formula, symmetry, case, method, result, expt.
SrAu2ZrSe4, Imm2, -, PW91, average DOS within approximately ±0.2 eV of the Fermi level 0.141 states/eV per atom, -
VNbC2, P-6m2, at 10 GPa, DFT (PBE), magnetic moment 0.15 μB/atom, -
Mg2Cd4ZnS7, R-3m, "+2% biaxial strain in the (0001) plane, other dimensions held", PET-OMAD-S (machine-learned potential), strain energy E_s 8.176 meV atom⁻¹; average in-plane stress (σ_xx + σ_yy)/2 (tensile > 0) 3.373 GPa, -
ordered In0.5Ga0.5P, "Cm, monoclinic", (001) plane strained biaxially by -1%, DFT (PBEsol), strain energy E_s 1.955 meV atom⁻¹; average in-plane stress (σ_xx + σ_yy)/2 (tensile > 0) -1.338 GPa, -
Cu3NbSe2S2, "Cmm2, orthorhombic", (001) plane strained biaxially by +0.5%, DFT (PBE), V/N 22.5 Å³/atom, -
sodium niobium oxide, "R3m, rhombohedral", -, PBE+D3(BJ)-ATM+SOC, V/N 12.5 Å³/atom, NaNbO3 (Pbcm): volume = 11.88 Å³/atom (diffraction)
Mn2NiGaAl4, "Pmmm, orthorhombic", -, DFT (PBE), theoretical density 5.244 g cm⁻³; average nearest-neighbor distance 2.610 Å; lattice parameter a 2.803 Å; unit-cell edge length b 5.542 Å; cell parameter along the c axis 7.057 Å; Ga-site bond length averaged over the 12 nearest neighbours 2.740 Å, -
ordered W0.25Mo0.75S2, "P-6m2, hexagonal", (0001) plane strained biaxially by -2.4%, rVV10, perpendicular strain ε_⊥ along the (0001) normal 1.145 %, -